[HSE06 hybrid DFT] zinc-blende GaN (F-43m), -2.4% biaxial strain in the (001) plane: calculated smallest direct gap = 3.089 eV; vs lab value: unstrained GaN (zinc blende, F-43m): band gap = 3.28 eV (direct)
[vdW-DF2] CoRhO4 (P2/m): density of states within about 0.4 eV of the Fermi level = 0.948 states/eV per atom, spin polarisation near the Fermi level = -18.75 %, largest spin moment on one atom = 0.388 μB
[DFT (PBEsol)] ZnHgBeS₃ (Imm2), -0.75% (100) biaxial strain (remark: doubtful): static dielectric constant = 13.2
[OFR2] potassium metagallate (KGaO₂) (I4̄2d): hole mass (harmonic mean over directions) = 1.789 m_e
[r²SCAN+SOC] CdPb2Zn2Se5 (R3m) (remark: doubtful: it includes the strain energy of another functional's geometry): formation energy = -0.58 eV/atom
[MACE-MPA-0 (machine-learned potential)] Sn₁₁C (P3m1) (remark: without LO-TO splitting): highest zone-center phonon frequency = 420 cm-1
[r2SCAN meta-GGA] RuTaP (F4̄3m) (remark: without LO-TO splitting): highest zone-center phonon frequency = 286 cm-1
[r²SCANh+SOC] gallium antimonate (GaSbO₄) (F4̄3m): calculated band gap = 3.74 eV
[optB88-vdW] RuTi (Cmmm) (remark: doubtful: it includes the strain energy of another functional's geometry): formation energy = -0.42 eV/atom; vs lab value: RuTi (Pm-3m): formation enthalpy = -154 kJ/mol, or -0.7981 eV/atom (calorimetry)
[r2SCAN meta-GGA] W₂P (I4/mcm), at the lattice parameters of W₂B: density of states within about 0.2 eV of the Fermi level = 0.504 states/eV per atom
[DFT (PBEsol)] Al₃PAs₂ (Imm2): formation energy = -0.48 eV/atom
[r²SCAN+D3(BJ)] GaAl₃In₂As₄P₂ (Cm), under 4 GPa: volume = 22.4 Å³/atom
[r²SCAN+D3(BJ)] Nb₂Te (P4/nmm): density = 8.132 g/cm³, mean distance to the nearest neighbour = 2.857 Å, lattice constant a = 3.473 Å, lattice constant c = 10.61 Å, mean distance from the Nb site to its first shell of neighbours = 3.081 Å
[r2SCAN meta-GGA] B2 cobalt monoaluminide, strained +3.6% in shear between [110] and [001]: mean distance to the nearest neighbour = 2.404 Å, shortest distance from Al to its first shell of neighbours = 2.404 Å, longest distance from Al to its first shell of neighbours = 2.487 Å
[r2SCAN meta-GGA] scandium sesquiselenide (Sc₂Se₃) (C2/c): shear modulus (Hill average) = 37.30 GPa, Young's modulus (Hill average) = 91.23 GPa, Poisson's ratio (Hill average) = 0.223, longitudinal speed of sound in a polycrystal = 4.836 km/s, transverse speed of sound in a polycrystal = 2.888 km/s
[PET-MAD-S 1.6 (machine-learned potential)] Cd₂MgAsClI₂ (Pm): lowest optical phonon at the zone centre (negative if imaginary) = 28.22 cm⁻¹
[PET-MAD-S 1.6 (machine-learned potential)] Al₃B₂As₅ (Imm2): volume = 19.0 Å³/atom
[PET-OMAD-S (machine-learned potential)] Ru₃Ta₂Y (P4/mmm): elastic constant C11 = 331.3 GPa, elastic constant C12 = 111.5 GPa, elastic constant C13 = 85.75 GPa, elastic constant C33 = -34.17 GPa, elastic constant C44 = 57.69 GPa
[DFT (PBEsol)] Hg₂Cd₃Se₅ (I4̄m2): volume = 28.4 Å³/atom
[r²SCAN+D3(BJ)] Zr3GeO8 (Pmmm): mean electron effective mass = 0.39 m_e
[r2SCAN meta-GGA] KHg2BSe2S2 (Pmn21) (remark: doubtful): density of states within about 0.4 eV of the Fermi level = 0.097 states/eV per atom
[r2SCAN meta-GGA] Sn₂Ag (R3̄m): density = 7.471 g/cm³, mean distance to the nearest neighbour = 2.937 Å, lattice constant a = 4.584 Å, lattice constant c = 12.65 Å, mean distance from the Ag site to its 8 nearest neighbours = 2.939 Å
[r2SCAN meta-GGA] KBrCl₂ (R3̄m), strained +4.5% in shear between [11̄00] and [0001] (remark: without LO-TO splitting): highest zone-center phonon frequency = 271 cm-1
[DFT (PBEsol)] TiAl3 (P63/mmc): volume = 15.5 Å³/atom
[DFT (PBEsol)] Ga₂Ru (Fddd), under 4.5 GPa (remark: doubtful: the gap is so narrow that the bands may be crossed or inverted): calculated band gap = 0.13 eV; vs lab value: Ga2Ru (Fddd) at ambient pressure: band gap = 0.42 eV (thermal gap)
[PET-OMAD-S (machine-learned potential)] strontium trisulfide (SrS₃) (P4̄2₁m): elastic constant C44 = 26.13 GPa, Poisson's ratio (Hill average) = 0.249, longitudinal speed of sound in a polycrystal = 4.779 km/s, transverse speed of sound in a polycrystal = 2.761 km/s, elastic Debye temperature = 329.2 K
[DFT-LDA] Al₄CdAs₄Se (R3m): hole mass (harmonic mean over directions) = 0.246 m_e
[r²SCAN+D3(BJ)] Li₂K₂SeTe (P4mm), -2.4% [110] uniaxial strain: static dielectric constant = 7.6
[r²SCAN+D3(BJ)] La₂SrO₂F₄ (I4/mmm): hole mass (harmonic mean over directions) = 4.718 m_e
[vdW-DF-cx] Ti2Nb2C3 (I4/mmm): density of states within about 0.2 eV of the Fermi level = 0.608 states/eV per atom
[MACE-MPA-0 (machine-learned potential)] LiSr2AgSb2 (P-6m2) (remark: without LO-TO splitting): highest zone-center phonon frequency = 318 cm-1
[SG4] LaCuAl6 (P4/mmm): formation energy = -0.27 eV/atom